## polar orthorhombic HfO2 (Pca21), +0.8% uniaxial strain along [010]
SCAN results
average electron effective mass: 2.24 m_e

## SiGe (P3m1), -1% biaxial strain in the (10-10) plane
PET-MAD-S 1.6 (machine-learned potential) results
remark: without LO-TO splitting
highest Γ-point phonon frequency: 490 cm⁻¹
lab value: Si0.5Ge0.5 (diamond-type random alloy, Fd-3m): highest zone-centre phonon 490 cm⁻¹ (film, 300 K, Raman scattering)

## hexagonal AlN (P63/mmc)
r2SCAN+D3(BJ) results
Hill-averaged shear modulus G_H: 203.3 GPa
VRH Young's modulus: 486.8 GPa
E − E_WZ: 324.9 meV/atom
lab value: AlN (P63mc): shear modulus 126 GPa (ceramic, hot-pressed), Young's modulus 340 GPa (98% AlN ceramic)

## monoclinic Fe2Co2Pd3Ni (P2/m), -0.8% biaxial strain in the (001) plane
GGA-PBE results
V/N: 12.9 Å³ per atom

## AuCuSn2 (P-3m1), -0.75% uniaxial strain along [1-100]
revPBE+D3(BJ) results
remark: doubtful: the k-mesh, or the interpolation on it, may be too coarse
DOS near E_F (about ±0.2 eV): 0.317 states/eV per atom
Fermi velocity averaged over the Fermi surface: 11.43 10⁵ m/s

## cubic La2MnNiO6 (Fm-3m)
GGA-PBEsol results
max. atomic spin moment m_s: 2.911 μB
lab value: La2MnNiO6 (double perovskite): ordered moment 3 μB (ceramic, for Mn, neutron diffraction)

## Sr2TiMnO6 (P4/mmm)
GGA-PBE results
remark: not the ground state
magnetic moment per atom: 0.30 μ_B/atom

## tetragonal MnFe (P4/nmm), +0.75% biaxial strain in the (001) plane
GGA-PBEsol results
DOS near E_F (about ±0.2 eV): 1.338 states/eV per atom
Fermi velocity averaged over the Fermi surface: 1.900 10⁵ m/s
spin polarisation of the electronic states near the Fermi level: 49.60 %
max. atomic spin moment m_s: 2.189 μB
E_strained − E_unstrained: 0.939 meV/atom
average in-plane normal stress (+ tensile, − compressive): 1.857 GPa

## ThCr2Si2-type SrPd2Sb2 (I4/mmm), -0.75% biaxial strain in the (001) plane
GGA-PBEsol results
unit-cell parameter a: 4.579 Å
unit-cell parameter c: 10.97 Å
ρ_calc: 7.850 g cm⁻³
average nearest-neighbor distance ⟨d_NN⟩: 2.818 Å
minimum first-shell distance around Sr: 3.543 Å
longest Sr–neighbour distance in the first coordination sphere: 4.051 Å
lab value: unstrained SrPd2Sb2 (high-temperature form, ThCr2Si2 type, I4/mmm): a = 4.588, c = 10.737 Å

## tetragonal NbO2 (I41/amd)
r2SCAN meta-GGA results
ρ_calc: 5.851 g cm⁻³
average nearest-neighbor distance ⟨d_NN⟩: 2.008 Å
unit-cell parameter a: 4.014 Å
unit-cell parameter c: 8.800 Å
shortest distance between niobium and a neighbouring atom: 2.008 Å
lab value: NbO2 (I41/a): density 5.9 g/cm³ (single crystal, 293 K)

## D022 VAl3 (I4/mmm)
GGA-PBEsol results
lowest optical-branch frequency at the BZ center (negative for an imaginary mode): 220.7 cm⁻¹

## zinc-blende CdS (F-43m), at 3 GPa
GGA-PBE results
enthalpy relative to the wurtzite phase: 0.910 meV/atom

## orthorhombic perovskite NaTaO3 (Pnma)
GGA-PBEsol results
unit-cell parameter a: 5.532 Å
b lattice parameter: 7.788 Å
unit-cell parameter c: 5.471 Å
ρ_calc: 7.099 g cm⁻³
average nearest-neighbor distance ⟨d_NN⟩: 2.066 Å
lab value: a = 3.88 Å (perovskite, slightly distorted cubic, 298 K, pseudocubic cell, on the paper's own axes), density 7.127 g/cm³ (single crystal)

## monoclinic LaYRu4Sb4 (C2/m)
GGA-PBE results
V/N: 21.8 Å³ per atom

## monoclinic GeSSe (C2)
SevenNet-0 (machine-learned potential) results
remark: doubtful: it relaxed to a cell whose proportions differ from the given one's by over 8%
V/N: 27.5 Å³ per atom

## trigonal CdZnSSe (P3m1), -1.5% biaxial strain in the (0001) plane
DFT-LDA results
lowest optical-branch frequency at the BZ center (negative for an imaginary mode): 43.88 cm⁻¹